compound, symmetry, system, theory, result, measured
Bi₃SbTe₆, -, "freestanding sheet, uniaxial ε = +0.5% along the shortest lattice translation", PET-MAD-S 1.6+D3(BJ) (machine-learned potential), strain energy Es 0.119 meV/atom; 2D uniaxial stress σ (positive in tension) 0.222 N/m, -
silica, "Pccn, No. 56", (100) plane strained biaxially by +3%, optB88-vdW, electron effective mass 0.54 mₑ, "SiO2 (amorphous): electron mass 0.5 m_e (film, tunnelling effective mass, thermally grown thin oxide, Fowler-Nordheim tunnelling)"
CuMgPI, "P4/mmm, No. 123", -, SCAN, density of states N(E) averaged over approximately EF ± 0.2 eV 0.602 states/eV per atom; mean magnitude of the group velocity on the Fermi surface 4.250 10⁵ m/s, -
BaSrHf2O6, P4/mmm, +2% uniaxial strain along [010], hybrid DFT (HSE06), calculated direct band gap 5.316 eV, -
Fe₂CrP, "I-4, No. 82", -, DFT (PBE), atomic volume 11.1 Å³/atom, -
ordered In₀.₅Ga₀.₅N, "Pmc2₁, No. 26", under uniaxial strain of -1.5% in the [010] direction, GFN1-xTB (tight binding), lowest zone-centre optic mode frequency (negative when imaginary) 68.97 cm⁻¹, -
MoZrS₄, -, "freestanding sheet, strained +1% along both in-plane axes", GFN1-xTB (tight binding), calculated direct band gap 0.277 eV, -
CaF2, Pmc21, -, DFT (PBEsol), atomic volume 13.9 Å³/atom, CaF2 (Fm-3m): volume 13.58 Å³/atom (diffraction)
V₂Hf₃N₅, "R-3m, No. 166", (0001) plane strained biaxially by +2%, DFT (PBEsol), strain perpendicular to the (0001) plane -1.714 %, -
InGa3Al2N6, Cm, +3% biaxial strain in the (001) plane, PET-OMat-S (machine-learned potential), atomic volume 12.5 Å³/atom, -
Sn₂Ge₅Si₅, "P3m1, No. 156", -, PET-OMat-S (machine-learned potential), E_form 0.08 eV/atom, -
tetragonal chalcocite (copper(I) sulfide), -, under uniaxial strain of +1% in the [110] direction, r2SCAN+D3(BJ)-ATM, atomic volume 14.4 Å³/atom, unstrained Cu2S (P43212): volume 15.02 Å³/atom (diffraction)
lanthanum copper oxysulfide, "P4/nmm, No. 129", -, DFT (PBE), atomic volume 17.1 Å³/atom, volume 17.00 Å³/atom (diffraction)
WLaAs₃, "R-3c, No. 167", -, DFT (PBEsol), atomic volume 22.2 Å³/atom, -
2H-SnS2, P-3m1, -, r2SCAN+rVV10, calculated energy band gap 1.75 eV, band gap 2.1 eV (n-type)
Au₂Cs₂Br₅F, "Fmm2, No. 42", -, PBE+D3, E_form -1.29 eV/atom, -